First-principles data

| Compound | Space group | Theory | Remark | Result | lab value |
|---|---|---|---|---|---|
| CaTaIr2Al | I-4m2 | PBEsol + SOC | - | Drude plasma frequency in the a direction 3.1 eV; c-axis plasma frequency 3.7 eV | - |
| Rh$_5$Ga$_6$ | Immm | DFT (r2SCAN) | - | unscreened plasma frequency 4.3 eV; rms electron speed at E$_F$ 0.59 ×10⁶ m/s; electronic density of states N(E$_F$) for both spin directions 0.29 per eV per atom; λ$_e$-ph 0.31; λ$_{tr}$ 0.30; λ$_{tr}$-weighted median phonon energy 14 meV | - |
| TiAs | P6$_3$/mmc | DFT (r2SCAN) | - | unscreened plasma frequency 2.6 eV; rms electron speed at E$_F$ 0.31 ×10⁶ m/s; logarithmic moment ω$_{ln}$ of the Eliashberg function 22 meV; λ-weighted rms phonon frequency √⟨ω²⟩ 26 meV; λ⟨(ħω)²⟩ 130 meV²; energy below which phonons contribute 50% of the EPC constant λ 26 meV | - |
| NiAs-type IrSb | - | DFT (r2SCAN) | - | unscreened plasma frequency 6.7 eV; rms electron speed at E$_F$ 0.87 ×10⁶ m/s; electronic density of states N(E$_F$) for both spin directions 0.44 per eV per atom; λ$_e$-ph 0.89; λ$_{tr}$ 0.90; λ$_{tr}$-weighted median phonon energy 6.9 meV | - |
| Bi$_3$Se$_4$ | R$\bar{3}$m | PBEsol + SOC | - | Drude plasma frequency in the a direction 3.3 eV; c-axis plasma frequency 2.4 eV | - |
| Zr$_4$BN | Imma | DFT (r2SCAN) | - | unscreened plasma frequency 2.6 eV; rms electron speed at E$_F$ 0.37 ×10⁶ m/s; logarithmic moment ω$_{ln}$ of the Eliashberg function 23 meV; λ-weighted rms phonon frequency √⟨ω²⟩ 34 meV; λ⟨(ħω)²⟩ 230 meV²; energy below which phonons contribute 50% of the EPC constant λ 21 meV | - |
| Ag$_9$ZnIn$_2$ | P4/mmm | DFT (r2SCAN) | - | Drude plasma frequency in the a direction 8.0 eV; c-axis plasma frequency 7.0 eV | - |
| NiCu$_3$ | I4/mmm | DFT (r2SCAN) | - | unscreened plasma frequency 6.2 eV; rms electron speed at E$_F$ 0.63 ×10⁶ m/s; electronic density of states N(E$_F$) for both spin directions 0.41 per eV per atom; λ$_e$-ph 0.08; λ$_{tr}$ 0.09; λ$_{tr}$-weighted median phonon energy 21 meV | - |
| Hf$_3$C$_2$N | Immm | DFT (r2SCAN) | - | unscreened plasma frequency 5.8 eV; rms electron speed at E$_F$ 0.95 ×10⁶ m/s; electronic density of states N(E$_F$) for both spin directions 0.18 per eV per atom; λ$_e$-ph 0.36; λ$_{tr}$ 0.43; λ$_{tr}$-weighted median phonon energy 26 meV | - |
| Ca$_2$Pt$_4$P$_3$ | I$\bar{4}$m2 | PBEsol + SOC | Its bands change steeply within kT of the Fermi level, as in a semimetal, so the values depend strongly on where the functional puts the bands' edges | unscreened plasma frequency 2.7 eV; rms electron speed at E$_F$ 0.27 ×10⁶ m/s; electronic density of states N(E$_F$) for both spin directions 0.64 per eV per atom; λ$_e$-ph 4.24; λ$_{tr}$ 4.09; λ$_{tr}$-weighted median phonon energy 2.6 meV | - |
| Y$_2$IrAl$_4$Ge$_2$ | I4/mmm | PBEsol + SOC | - | unscreened plasma frequency 2.9 eV; rms electron speed at E$_F$ 0.56 ×10⁶ m/s; electronic density of states N(E$_F$) for both spin directions 0.19 per eV per atom; λ$_e$-ph 0.17; λ$_{tr}$ 0.18; λ$_{tr}$-weighted median phonon energy 17 meV | - |
| YNiIn | P$\bar{6}$2m | DFT (r2SCAN) | - | Drude plasma frequency in the a direction 3.0 eV; c-axis plasma frequency 4.9 eV | - |
| CaGaGe | P6$_3$/mmc | DFT (r2SCAN) | - | unscreened plasma frequency 2.2 eV; rms electron speed at E$_F$ 0.41 ×10⁶ m/s; logarithmic moment ω$_{ln}$ of the Eliashberg function 8.1 meV; λ-weighted rms phonon frequency √⟨ω²⟩ 12 meV; λ⟨(ħω)²⟩ 120 meV²; energy below which phonons contribute 50% of the EPC constant λ 6.3 meV | - |
| CaNiAl9 | P63/mmc | DFT (r2SCAN) | - | unscreened plasma frequency 4.7 eV; rms electron speed at E$_F$ 0.73 ×10⁶ m/s; logarithmic moment ω$_{ln}$ of the Eliashberg function 19 meV; λ-weighted rms phonon frequency √⟨ω²⟩ 26 meV; λ⟨(ħω)²⟩ 230 meV²; energy below which phonons contribute 50% of the EPC constant λ 21 meV | - |
| CrB-type YSi | Cmcm | DFT (r2SCAN) | - | unscreened plasma frequency 3.8 eV; rms electron speed at E$_F$ 0.50 ×10⁶ m/s; electronic density of states N(E$_F$) for both spin directions 0.47 per eV per atom; λ$_e$-ph 0.26; λ$_{tr}$ 0.31; λ$_{tr}$-weighted median phonon energy 20 meV | - |
| TiTa$_3$C$_4$ | Pm$\bar{3}$m | DFT (r2SCAN) | - | unscreened plasma frequency 7.3 eV; rms electron speed at E$_F$ 0.87 ×10⁶ m/s; electronic density of states N(E$_F$) for both spin directions 0.29 per eV per atom; λ$_e$-ph 0.64; λ$_{tr}$ 0.85; λ$_{tr}$-weighted median phonon energy 18 meV | - |
| Zr$_5$CuBi$_3$ | P6$_3$/mcm | PBEsol + SOC | - | unscreened plasma frequency 2.7 eV; rms electron speed at E$_F$ 0.35 ×10⁶ m/s; logarithmic moment ω$_{ln}$ of the Eliashberg function 13 meV; λ-weighted rms phonon frequency √⟨ω²⟩ 16 meV; λ⟨(ħω)²⟩ 77 meV²; energy below which phonons contribute 50% of the EPC constant λ 14 meV | - |
| Li$_4$Ba | P6$_3$/mmc | DFT (r2SCAN) | - | Drude plasma frequency in the a direction 2.4 eV; c-axis plasma frequency 3.2 eV | - |
| NbV$_2$C$_2$ | R$\bar{3}$m | DFT (r2SCAN) | - | Drude plasma frequency in the a direction 4.7 eV; c-axis plasma frequency 4.9 eV | - |
| YAgSb$_2$ | P4/nmm | PBEsol + SOC | - | unscreened plasma frequency 4.3 eV; rms electron speed at E$_F$ 0.76 ×10⁶ m/s; logarithmic moment ω$_{ln}$ of the Eliashberg function 12 meV; λ-weighted rms phonon frequency √⟨ω²⟩ 14 meV; λ⟨(ħω)²⟩ 66 meV²; energy below which phonons contribute 50% of the EPC constant λ 14 meV | - |
| Y3PdZn3Si2 | P-62m | DFT (r2SCAN) | - | Drude plasma frequency in the a direction 2.6 eV; c-axis plasma frequency 3.4 eV | - |
| HfNi2Si2 | I4/mmm | DFT (r2SCAN) | - | unscreened plasma frequency 5.5 eV; rms electron speed at E$_F$ 0.58 ×10⁶ m/s; logarithmic moment ω$_{ln}$ of the Eliashberg function 19 meV; λ-weighted rms phonon frequency √⟨ω²⟩ 26 meV; λ⟨(ħω)²⟩ 200 meV²; energy below which phonons contribute 50% of the EPC constant λ 17 meV | - |
| orthorhombic CuS | Cmcm | DFT (r2SCAN) | - | Drude plasma frequency in the a direction 4.1 eV; Drude plasma frequency along b 4.1 eV; c-axis plasma frequency 1.4 eV | CuS (P63/mmc): plasma energy = 4.02 eV (nanostructure, Drude fit) |
| L12 HfAl3 | Pm-3m | PBEsol + SOC | - | unscreened plasma frequency 7.1 eV; rms electron speed at E$_F$ 0.88 ×10⁶ m/s; electronic density of states N(E$_F$) for both spin directions 0.42 per eV per atom; λ$_e$-ph 0.36; λ$_{tr}$ 0.38; λ$_{tr}$-weighted median phonon energy 23 meV | - |